| Formula | Space group | Case | Method | Result | measured |
|---|---|---|---|---|---|
| lithium zinc nitride | P-43m | - | AM05 | electron effective mass m* 0.18 m_e | - |
| In2GaN3 | Cc | - | SevenNet-l3i5+D3(BJ) (machine-learned potential) | formation energy -0.2 eV atom⁻¹ | - |
| zircon-type lutetium vanadate | - | uniaxial strain ∥ [001]: +4.5% | DFT (r2SCAN) | atomic volume 13 Å³/atom | unstrained LuVO4 (I41/amd): volume 12.80 Å³/atom (298 K, diffraction) |
| MnFe2Co4Ni5 | Pmmm | +1.2% uniaxial strain along [001] | DFT-PBEsol | distance from iron to the furthest atom in its first coordination sphere 2.472 Å; average lateral strain -0.411 % | - |
| GaCuSSe | Cc | under 2 GPa | DFT-PBEsol | unit-cell edge length a 7.615 Å; unit-cell parameter b 7.616 Å; unit-cell edge length c 6.536 Å; mass density 5.239 g/cm3; mean NN distance 2.284 Å; distance from gallium to the furthest atom in its first coordination sphere 2.403 Å | - |
| ordered Hf<sub>0.25</sub>Zr<sub>0.75</sub>Se<sub>2</sub> | P-43m | under 2 GPa | GFN1-xTB (tight binding) | atomic volume 23 Å³/atom | - |
| Ga<sub>3</sub>InN<sub>3</sub>Sb | Pmm2 | uniaxial strain ∥ [100]: -0.8% | GFN1-xTB (tight binding) | strain energy per atom 0.197 meV per atom; tension-positive uniaxial stress -0.715 GPa | - |
| WCoSr<sub>2</sub>S<sub>6</sub> | Fm-3m | under 8 GPa | DFT-PBE | total magnetic moment per atom 0.1 μ_B/atom | - |
| Co4GeSi3 | P21 | - | PET-OMat-S (machine-learned potential) | atomic volume 12 Å³/atom | - |
| CuTi | R-3m | - | DFT-PBEsol | formation energy 0.1 eV atom⁻¹ | CuTi (P4/nmm): formation enthalpy -19.2 kJ/mol (powder, high-temperature calorimetry) |
| ZrAl<sub>6</sub>SrO<sub>12</sub> | C2 | -2% isotropic strain within the (100) plane | rigid-ion Morse (force field) | strain energy per atom 4.717 meV per atom; average in-plane normal stress (+ tensile, − compressive) -3.415 GPa | - |
| SnHfS<sub>2</sub>Se<sub>2</sub> | P3m1 | uniaxial strain ∥ [11-20]: -2.25% | r2SCAN+D3(BJ) | strain energy per atom 4.945 meV per atom; tension-positive uniaxial stress -2.938 GPa | - |